First-principles data

Compound	Space group	Case	Method	V/N [Å^3/atom]	experimental value
ordered AlP₀.₂₅As₀.₇₅	Amm2, #38	biaxial ε∥ = +0.75%, (001) plane	PBEsol	22.4	-
H-BLaO₃	P2₁/m, #11	-	MACE-MPA-0 (machine-learned potential)	13.3	volume = 12.86 Å³/atom (diffraction)
PbSe₂Sn	R3̄m, #166	-	PET-MAD-S 1.6 (machine-learned potential)	28.6	-
orthorhombic Ni₂Si	-	ε_[100] = +3%, uniaxial	PBEsol	10.7	unstrained Ni2Si (Pnma): volume = 10.87 Å³/atom (diffraction)
GeNiRuSi	Pm, #6	biaxial ε∥ = -3%, (001) plane	PBE	13.2	-
FeS₄Ta	Cmmm, #65	biaxial ε∥ = -0.5%, (001) plane	SevenNet-l3i5 (machine-learned potential)	17.5	-
high quartz (O₂Si)	-	under an applied pressure of 4 GPa	vdW-DF	13.6	O2Si (P6222) at ambient pressure: volume = 13.23 Å³/atom (diffraction)
A-type La₂O₃	-	-	PBE	16.7	La2O3 (Ia-3): volume = 18.62 Å³/atom (diffraction)
Mo₂S₇SeSn₂	P3m1, #156	-	PBE+D3(BJ)	19.8	-
CoCsO₈Te₂	C2/m, #12	-	PBE+U	21.0	-
ordered In₀.₅Ga₁.₅O₃	R3̄, #148	ordered, space group R3̄, 50% unlike pairs	PBEsol	10.5	-
Cd₄HgS₂Te₃	Cm, #8	biaxial ε∥ = +2%, (100) plane	Stillinger-Weber (force field)	30.7	-